{"formula": "Al₃CuY₂", "sg": "No. 156", "xc": "MACE-MPA-0 (machine-learned potential)", "volume [Å³ per atom]": 20.5}
{"formula": "AsGa₃N₃Sb", "sg": "No. 156", "xc": "SevenNet-l3i5 (machine-learned potential)", "remark": "doubtful: it relaxed to a cell whose proportions differ from the given one's by over 8%", "volume [Å³ per atom]": 17.8}
{"formula": "GaV", "sg": "No. 63", "xc": "HSE12", "volume [Å³ per atom]": 13.9}
{"formula": "Cr3Si-type PtTi₃", "case": "(111)-plane biaxial strain: -2%", "observed": "unstrained PtTi3 (Pm-3n): volume 15.91 Å³/atom (diffraction)", "xc": "MS-B86bl", "volume [Å³ per atom]": 15.6}
{"formula": "N₄VW₃", "sg": "No. 156", "xc": "PET-OMat-S (machine-learned potential)", "volume [Å³ per atom]": 11.6}
{"formula": "GeO₂Sr", "sg": "No. 59", "xc": "MACE-MPA-0 (machine-learned potential)", "remark": "doubtful: it relaxed to a cell whose proportions differ from the given one's by over 8%", "volume [Å³ per atom]": 21.4}
{"formula": "Mo₄S₃SeTe₄", "sg": "No. 156", "case": "(0001)-plane biaxial strain: -1.6%", "xc": "r2SCAN+rVV10", "volume [Å³ per atom]": 21.3}
{"formula": "LiNbO3-type LiO₃Ta", "case": "(10-10)-plane biaxial strain: +0.8%", "observed": "unstrained LiO3Ta (R3c): volume 10.56 Å³/atom (diffraction)", "xc": "PET-MAD-S 1.6 (machine-learned potential)", "volume [Å³ per atom]": 10.6}
{"formula": "Lu2Hf2O7", "sg": "C2/m", "xc": "PBEsol", "volume [Å³ per atom]": 15.5}
{"formula": "α-Sn", "sg": "No. 227", "case": "at 0.5 GPa", "observed": "Sn (Fd-3m) at ambient pressure: volume 34.19 Å³/atom (diffraction)", "xc": "PBEsol", "volume [Å³ per atom]": 34.4}
{"formula": "Pt₃Ta₅", "sg": "No. 65", "xc": "optB88-vdW", "volume [Å³ per atom]": 17.0}
{"formula": "AgAu₂In", "sg": "No. 123", "xc": "r2SCAN-L", "volume [Å³ per atom]": 19.0}
{"formula": "AgIn", "sg": "P-1", "xc": "PBEsol+D3(BJ)", "remark": "doubtful: it relaxed to a cell whose proportions differ from the given one's by over 8%", "volume [Å³ per atom]": 19.3}
{"formula": "GeS₆Se₂Si₃", "sg": "No. 1", "xc": "PET-MAD-S 1.6+D3(BJ) (machine-learned potential)", "volume [Å³ per atom]": 26.1}
{"formula": "Nb3In", "sg": "Pm-3n", "observed": "volume 18.64 Å³/atom (diffraction)", "xc": "r²SCAN", "volume [Å³ per atom]": 18.7}
{"formula": "O₆Os₂Sr", "sg": "No. 162", "xc": "optB86b-vdW", "volume [Å³ per atom]": 14.0}
{"formula": "CuNiTe", "sg": "No. 216", "case": "(001)-plane biaxial strain: -2%", "xc": "HISS+SOC", "volume [Å³ per atom]": 16.2}
{"formula": "Cu2Sb-type AlGeMn", "observed": "volume 15.15 Å³/atom (diffraction)", "xc": "HSE06", "remark": "doubtful", "volume [Å³ per atom]": 16.6}
{"formula": "Sr2AgZn", "sg": "Amm2", "xc": "r2SCAN+D3(BJ)", "volume [Å³ per atom]": 30.8}
{"formula": "MoNbNiTa", "sg": "No. 216", "xc": "MACE-MPA-0 (machine-learned potential)", "volume [Å³ per atom]": 15.7}
{"formula": "Al₃Hf₂Ir₃Mg₃Ti", "sg": "No. 44", "case": "(001)-plane biaxial strain: +0.75%", "xc": "PBEsol", "volume [Å³ per atom]": 15.8}
{"formula": "L12 Fe3Ga", "sg": "Pm-3m", "case": "-2% biaxial strain in the (001) plane", "observed": "unstrained Fe3Ga (Pm-3m): volume 12.67 Å³/atom (diffraction)", "xc": "PBEsol", "volume [Å³ per atom]": 11.5}
{"formula": "CN₃Ti₄", "sg": "No. 139", "xc": "r2SCAN+rVV10+SOC", "volume [Å³ per atom]": 9.6}
{"formula": "AsAuCs₂", "sg": "No. 63", "case": "(001)-plane biaxial strain: +1.5%", "xc": "PBEsol", "volume [Å³ per atom]": 35.5}
{"formula": "NiPtV", "sg": "No. 187", "xc": "PET-OMat-S (machine-learned potential)", "volume [Å³ per atom]": 13.2}
{"formula": "NiAs-type SnCu", "sg": "P63/mmc", "case": "-2.4% biaxial strain in the (10-10) plane", "observed": "unstrained SnCu (P63/mmc): volume 19.33 Å³/atom (diffraction)", "xc": "PBEsol", "volume [Å³ per atom]": 17.9}
{"formula": "BiInO₄", "sg": "No. 65", "xc": "PBEsol", "volume [Å³ per atom]": 13.4}
{"formula": "I₆SnSr₂", "sg": "No. 12", "case": "(001)-plane biaxial strain: -1.5%", "xc": "PET-OMat-S+D3(BJ) (machine-learned potential)", "volume [Å³ per atom]": 42.8}
{"formula": "AlS", "sg": "No. 194", "case": "at 3 GPa", "xc": "r2SCAN+rVV10", "volume [Å³ per atom]": 20.3}
{"formula": "Al₂In₃SbTe₆", "sg": "No. 12", "xc": "LDA", "volume [Å³ per atom]": 28.0}
{"formula": "CuMg₂Sc₂", "sg": "No. 139", "case": "-1.5% [100] uniaxial strain", "xc": "r2SCAN+rVV10", "volume [Å³ per atom]": 20.4}
{"formula": "GaIrLi₂", "sg": "No. 216", "observed": "GaIrLi2 (Fm-3m): volume 13.77 Å³/atom (diffraction)", "xc": "r²SCAN", "volume [Å³ per atom]": 13.1}